{"formula": "Cs2Na2ZrSe4", "sg": "C222, No. 21", "xc": "SevenNet-0+D3(BJ) (machine-learned potential)", "mean atomic volume [Å^3/atom]": 34.9}
{"formula": "ordered NaSe0.5S0.5", "sg": "P63mc, No. 186", "case": "under biaxial strain of +0.8% in the (10-10) plane", "xc": "GLLB-SC", "directionally averaged hole effective mass (harmonic mean) [mₑ]": 1.086}
{"formula": "CsYMnCl6", "sg": "P-31c, No. 163", "xc": "PET-OMat-S (machine-learned potential)", "enthalpy of formation [eV/atom]": -2.07}
{"formula": "ordered Ba0.25Ca0.75GeO3", "sg": "Pm, No. 6", "case": "under biaxial strain of -1.2% in the (100) plane", "xc": "PET-OMat-S (machine-learned potential)", "mean atomic volume [Å^3/atom]": 11.1}
{"formula": "Ti2S3Se", "sg": "P3m1", "xc": "vdW-DF-cx", "remark": "doubtful: it includes the strain energy of another functional's geometry", "enthalpy of formation [eV/atom]": -1.32}
{"formula": "IrSi (iridium monosilicide)", "sg": "P21/c, No. 14", "case": "under biaxial strain of -1.2% in the (001) plane", "xc": "HSE", "E_strain [meV per atom]": 5.117, "average of the two in-plane principal stresses (tension taken as positive) [GPa]": -5.085}
{"formula": "Cu5Al4", "sg": "I4/mmm", "case": "-3% uniaxial strain along [100]", "xc": "MACE-MPA-0 (machine-learned potential)", "mean atomic volume [Å^3/atom]": 13.2}
{"formula": "ZrS (zirconium monosulfide)", "sg": "F-43m, No. 216", "xc": "GGA-PBEsol", "mean atomic volume [Å^3/atom]": 23.0, "measured": "ZrS (P4/nmm): volume 19.88 Å³/atom (diffraction)"}
{"formula": "Ga8P7Sb", "sg": "I-42m", "xc": "r²SCAN", "conduction-band effective mass [mₑ]": 0.35}
{"formula": "LiCdSeH", "sg": "R-3m, No. 166", "xc": "r²SCAN", "conduction-band effective mass [mₑ]": 0.24}
{"formula": "La2Pt4InCd3", "sg": "P-4m2, No. 115", "xc": "r²SCAN", "calculated density [g/cc]": 11.23, "mean distance to the closest neighbouring atom [Å]": 2.812, "a-axis length [Å]": 4.309, "lattice parameter c [Å]": 12.03, "mean first-shell distance at the Cd site [Å]": 2.707}
{"formula": "BaMg2Si2O7", "sg": "C2/c, No. 15", "xc": "r²SCAN", "conduction-band effective mass [mₑ]": 0.43}
{"formula": "CaPbTe2", "sg": "P4/mmm, No. 123", "case": "at the lattice parameters of CaSnTe2", "xc": "GGA-PBEsol", "bulk modulus B [GPa]": 50}
{"formula": "PtAuPb2", "sg": "P-3m1, No. 164", "xc": "LDA", "mean atomic volume [Å^3/atom]": 23.1}
{"formula": "Y5TiZn6", "sg": "Immm, No. 71", "xc": "PET-MAD-S 1.6 (machine-learned potential)", "mean atomic volume [Å^3/atom]": 21.3}
{"formula": "Mg2TiCd", "sg": "P4/mmm, No. 123", "xc": "WC", "density of states within about 0.2 eV of the Fermi energy [states/eV per atom]": 0.960, "Fermi velocity averaged over the Fermi surface [10⁵ m/s]": 3.053}
{"formula": "InB3N3P", "sg": "Amm2, No. 38", "case": "under 2 GPa pressure", "xc": "vdW-DF3-opt2", "density of states within about 0.2 eV of the Fermi energy [states/eV per atom]": 0.317}
{"formula": "SnSi3Sb4S4", "sg": "P1", "xc": "PBEsol+D3", "remark": "doubtful: the gap is so narrow that the bands may be inverted", "conduction-band effective mass [mₑ]": 0.28}
{"formula": "LaAg2Pb2", "sg": "I4/mmm, No. 139", "xc": "GGA-PBEsol", "mean atomic volume [Å^3/atom]": 25.6}
{"formula": "NbTiPt6", "sg": "P4/mmm, No. 123", "case": "at the lattice parameters of NbCrPt6", "xc": "MVS", "density of states within about 0.2 eV of the Fermi energy [states/eV per atom]": 1.115}
{"formula": "V2Rh2GaAl", "sg": "P-6m2", "xc": "optB88-vdW", "density of states within about 0.2 eV of the Fermi energy [states/eV per atom]": 0.595}
{"formula": "PbZrO3", "sg": "R-3c", "case": "+3% shear strain between [1-100] and [0001]", "xc": "WC", "directionally averaged hole effective mass (harmonic mean) [mₑ]": 0.783}
{"formula": "La2Co17", "sg": "R-3m, No. 166", "xc": "GGA-PBEsol", "enthalpy of formation [eV/atom]": -0.01}
{"formula": "Mn4CoPtNi4", "sg": "P4/m, No. 83", "xc": "r2SCAN+rVV10", "remark": "not the ground state; doubtful: it relaxed to a cell whose proportions differ from the given one's by over 8%; without LO-TO splitting", "highest-frequency Γ mode without LO–TO splitting [cm⁻¹]": 303}